According to r2SCAN+rVV10, TaCuF8 (space group P-1) (non-spin-polarized) has a volume of 13.1 Å³ per atom.

At the DFT (r2SCAN) level, Zn11Cu3Mg4 (space group C2/m) shows a volume of 14.9 Å³ per atom.

According to DFT (r2SCAN), AlB8 (space group C2/m) has a volume of 7.9 Å³ per atom.

At the r2SCAN+rVV10 level, NiSi2Sb (space group P3m1) shows a volume of 18.6 Å³ per atom.

According to DFT (r2SCAN), ZrCrSi (space group P-62m) has a volume of 16.1 Å³ per atom.

At the r2SCAN+rVV10 level, RbTlBr4 (space group I41/a) shows a volume of 37.1 Å³ per atom.

At the r2SCAN+rVV10 level, Mn5CP2 (space group C2/m) shows a volume of 11.4 Å³ per atom.

In experiments on AuScSi (P-6m2), the volume is 17.42 Å³/atom (diffraction). According to DFT (r2SCAN), AuScSi (space group P63/mmc) has a volume of 18.3 Å³ per atom.

According to r2SCAN+rVV10, NiTiTe4 (space group P2/m) has a volume of 24.4 Å³ per atom.

At the DFT (r2SCAN) level, InPdF5 (space group P21/c) shows a volume of 12.5 Å³ per atom.

According to DFT (r2SCAN), Os2Ba3C4 (space group Cmmm) has a volume of 23.9 Å³ per atom.

At the DFT (r2SCAN) level, Fe7MnB4 (space group Amm2) shows a volume of 9.2 Å³ per atom.

In the lab, B2O3 (P3121) shows a volume of 9.05 Å³/atom (diffraction). At the DFT (r2SCAN) level, B2O3 (space group Imm2) shows a volume of 7.4 Å³ per atom.

According to r2SCAN+rVV10, CuRb2S2 (space group Immm) has a volume of 25.6 Å³ per atom.

At the r2SCAN+rVV10 level, MoNbAlO7 (space group P21/c) shows a volume of 10.8 Å³ per atom.

According to DFT (r2SCAN), SnMgP2 (space group Pna21) has a volume of 25.0 Å³ per atom.

According to r2SCAN+rVV10, Cd5Se4S (space group P3m1) has a volume of 27.7 Å³ per atom.

According to r2SCAN+U, Al2VO4 (space group P4122) has a volume of 9.6 Å³ per atom.

At the r2SCAN+U level, SrNiHf2O6 (space group P212121) shows a volume of 12.8 Å³ per atom.

According to DFT (r2SCAN), VMnZn3N4 (space group P31m) has a volume of 12.0 Å³ per atom.

At the r2SCAN+rVV10 level, Al2Sn3N4 (space group P3m1) shows a volume of 17.3 Å³ per atom.

At the DFT (r2SCAN) level, V2BaSb2 (space group I4/mmm) shows a volume of 28.1 Å³ per atom.

At the DFT (r2SCAN) level, Mn2Co3Ir (space group C2/m) (no spin) shows a volume of 10.8 Å³ per atom.

According to r2SCAN+rVV10, Sr3O5H4 (space group P-3m1) has a volume of 13.5 Å³ per atom.

At the DFT (r2SCAN) level, AlSi3N5 (space group P63) shows a volume of 10.4 Å³ per atom.

At the r2SCAN+rVV10 level, MgSc2Te4 (space group C2/m) shows a volume of 28.7 Å³ per atom.

According to DFT (r2SCAN), CsFeSe2 (space group C2/c) has a volume of 33.3 Å³ per atom.

As measured, SrMg2Sb2 (P-3m1) has a volume of 29.96 Å³/atom (diffraction). According to DFT (r2SCAN), SrMg2Sb2 (space group P-3m1) has a volume of 30.4 Å³ per atom.

According to r2SCAN+U, CsFeO2 (space group Ima2) has a volume of 18.6 Å³ per atom.

At the DFT (r2SCAN) level, Nb4Ga2C (space group Fd-3m) shows a volume of 15.2 Å³ per atom.

According to r2SCAN+rVV10, Sc2Mg2Te5 (space group R3m) has a volume of 30.1 Å³ per atom.

According to r2SCAN+U+rVV10, Fe3BiO6 (space group P212121) has a volume of 11.3 Å³ per atom.